sillimanite (Al2SiO5) by r2SCAN meta-GGA => calculated lowest direct band-gap energy E_dir 6.028 eV; vs measured: band gap = 9.1 eV (single crystal, XPS valence edge plus core-level electron energy loss onset)
Al6InN7 in R-3m, no. 166 by DFT (PBEsol) => ρ_calc 5.003 g/cm^3, mean nearest-neighbor separation 2.054 Å, lattice parameter along the a axis 2.921 Å, cell length c 50.49 Å, average distance from the Al site to its 6 nearest neighbors 2.044 Å
La2Bi in I4/mmm, no. 139, +2.25% equibiaxial strain in (001) by DFT-LDA => DOS within ~0.2 eV of EF 1.435 states/eV per atom
NbW3S8 in P-6m2, no. 187, ε_[0001] = -1%, uniaxial by RPBE => DOS within ~0.4 eV of EF 0.186 states/eV per atom
Sr2PH in P3m1, no. 156 by PET-OMat-S (machine-learned potential) => stiffness matrix element C44 6.75 GPa, Poisson's ratio (Hill) 0.303, longitudinal acoustic velocity (polycrystalline average) 3.725 km/s, isotropic aggregate VS 1.980 km/s, Debye temperature from elastic wave velocities 212.1 K
HfZr2Nb2N5 in I4mm, no. 107, pressurized to 5 GPa by DFT (PBE) => DOS within ~0.2 eV of EF 0.339 states/eV per atom
Fe2MnPtB4 in Pm by MACE-MPA-0 (machine-learned potential) => lowest zone-center optical phonon frequency (negative if imaginary) 95.62 cm⁻¹
HfZrSi2O8 in I-4m2, no. 119 by DFT (PBE) => ΔEf -3.18 eV atom⁻¹
rock-salt MgS, +3% equibiaxial strain in (001) by PBE+D3 (remark: without LO-TO splitting) => ω_max(Γ) 283 cm⁻¹; vs measured: unstrained MgS (Fm-3m): highest zone-centre phonon = 240 cm⁻¹ (infrared spectroscopy)
cubic perovskite BaFeO3 by DFT (PBEsol) => magnetic moment per atom 0.70 Bohr magnetons per atom; vs measured: saturation moment per atom = 0.7 μB (cubic perovskite, powder, in a saturating field, magnetisation)
antiperovskite Fe2Ni2N in P4/mmm, no. 123 by MACE-MPA-0 (machine-learned potential) => lowest zone-center optical phonon frequency (negative if imaginary) 40.63 cm⁻¹
CdHgSe2 in P-4m2, no. 115 by RPBE => atomic volume 31.7 Å3/atom